- Ta (elemental tantalum) [Im$\bar{3}$m]: r2SCAN density of states within about 0.2 eV of the Fermi level 1.256 states/eV per atom, mean Fermi velocity 6.174 10⁵ m/s
- In3As2Sb [Imm2]: MACE-MPA-0 (machine-learned potential) formation energy -0.2 eV/atom
- Ti4S7Se [R3m], on the lattice of Ge4S7Se: PBE (remark: doubtful) shear modulus (Hill average) 20.55 GPa, Young's modulus (Hill average) 52.38 GPa, elastic constant C11 71.30 GPa, elastic constant C12 27.31 GPa, elastic constant C13 16.78 GPa, elastic constant C33 83.40 GPa
- zinc-blende gallium monophosphide: TASK electron effective mass 0.30 m_e [measured: electron mass 0.35 m_e (zincblende, X minimum)]
- HgMn$_4$O$_8$ [C2/m], at the lattice parameters of Mn$_4$ZnO$_8$: PBE largest spin moment on one atom 3.265 μB
- GeSiN2O [Cm], -3% uniaxial strain along [010]: PBE energy relative to the unstrained cell 7.900 meV/atom, uniaxial stress, positive in tension -6.000 GPa
- HfS2O6 [Pa-3]: LDA (remark: doubtful: it includes the strain energy of another functional's geometry) formation energy -2.3 eV/atom
- Ge$_4$SSe$_2$Te [Pm], uniaxial [100] strain of +3.6%: PBE+D2 electron effective mass 0.35 m_e
- Ruddlesden-Popper Sr2ZrO4 [I4/mmm], -2.4% uniaxial strain along [001]: HSE06@PBE theoretical smallest direct gap 5.124 eV
- ordered W$_{0.75}$Mo$_{0.25}$Si$_2$ [C2/m], uniaxial [100] strain of -0.75%: PBEsol longest distance from W to its first shell of neighbours 2.614 Å, mean transverse strain 0.137 %
- ordered Al$_{0.75}$In$_{0.25}$N [Pm$\bar{3}$m]: PBEsol lowest optical phonon at the zone centre (negative if imaginary) 185.1 cm⁻¹, mean electronic relative permittivity 6.115
- Ba2N [R-3m], at 1 GPa: PBE resistivity times mean free path, ρλ (in the basal plane) 23.72 10⁻¹⁶ Ω m², resistivity times mean free path, ρλ (along c) 88.13 10⁻¹⁶ Ω m²
- ordered Sn$_{0.125}$Ge$_{0.875}$ [P3m1]: PBEsol (remark: without LO-TO splitting) highest zone-center phonon 276 cm-1 [measured: Sn0.125Ge0.875 (alloy, diamond cubic, biaxially strained, Fd-3m): highest zone-centre phonon 295 cm⁻¹ (film, 125 K, Raman spectroscopy)]
- Li6SiWTe8 [P-42m], +0.8% biaxial strain in the (001) plane: PBE energy relative to the unstrained cell 0.243 meV/atom, mean in-plane stress, positive in tension 0.133 GPa
- ZrTiN2 [P-6m2]: PBEsol (remark: without LO-TO splitting) highest zone-center phonon 680 cm-1
- Al$_4$Ga$_4$N$_7$As [Pm]: PBE lattice constant a 5.689 Å, lattice constant b 3.245 Å, lattice constant c 10.97 Å, density 4.659 g/cm³, mean distance to the nearest neighbour 1.960 Å, β of the conventional cell 99.72 °